Simulation summary

B1 CsBr / r²SCAN (remark: without LO-TO splitting) / highest optical phonon frequency at Γ: 74 cm-1; vs observed: CsBr (Pm-3m): highest zone-centre phonon = 76.39 cm⁻¹ (measured phonon dispersion)
rhombohedral TiBaO₃ [R3m] / PBE (remark: without LO-TO splitting) / highest optical phonon frequency at Γ: 539 cm-1; vs observed: highest zone-centre phonon = 522 cm⁻¹ (single crystal, Raman scattering)
ordered MoS₀.₅Se₁.₅, nanosheet, +4% uniaxial strain along the shortest lattice vector, other dimensions fixed / GFN1-xTB (tight binding) (remark: without LO-TO splitting) / highest optical phonon frequency at Γ: 347 cm-1
MoWS₂Te₂ [P3m1], ε_biax = +4.5% in the (0001) plane / PET-OMat-S+D3(BJ) (machine-learned potential) (remark: without LO-TO splitting) / highest optical phonon frequency at Γ: 383 cm-1